Compound  Space group  System  Functional  Remark  Result  experimental value
Bi2Te3-type In2Te3  R-3m  -  LDA  -  DOS near E_F (about ±0.4 eV) 0.397 states/eV per atom  -
orthorhombic Ba3Ga2Si2  Immm  -  r²SCAN+SOC  -  DOS near E_F (about ±0.4 eV) 0.402 states/eV per atom  -
cubic thallium chloride  Fm-3m  -  TM  -  mean atomic volume 32.3 Å3/atom  TlCl (Pm-3m): volume = 29.68 Å³/atom (diffraction)
hexagonal ordered V2Ge0.5Si0.5N  P-6m2  (11-20) surface, 4.4-Å-thick slab  r²SCAN+D3(BJ)-ATM+SOC  doubtful: it includes the strain energy of another functional's geometry  surface energy 2.22 J/m2  -
monoclinic Ag2Al  C2/c  (110) surface, 8.2-Å-thick slab  PBEsol  doubtful: this method may have relaxed the cell to another structure than the given one  vacuum work function 4.29 eV  -
tetragonal GdZnAsO  P4/nmm  -  r2SCAN  -  mean atomic volume 17.5 Å3/atom  -
rhombohedral HfCoNiSi3  R3m  Au_{Ni} center, 1 of 4 replaced  r²SCAN+rVV10  -  energy of substitution 1.03 eV  -
rhombohedral Li4CaSb2  R-3m  (10-11) surface, 7.9-Å-thick slab  r²SCAN+rVV10  -  calculated smallest direct gap 1.056 eV  -
tetragonal germanium phosphide  -  -  HISS  -  DOS near E_F (about ±0.4 eV) 0.204 states/eV per atom  -
rhombohedral MgPdO3  R-3  -  PBEsol  -  calculated energy gap 1.62 eV  -
tetragonal Mg4MnSTe4  I-4  (100) surface, 19.7-Å-thick slab  r2SCAN  -  magnetic moment 0.50 μB per atom  -
Pt4CuGa  C2/m  (100) surface, 11.0 Å film  r²SCAN+SOC  -  DOS near E_F (about ±0.2 eV) 0.664 states/eV per atom  -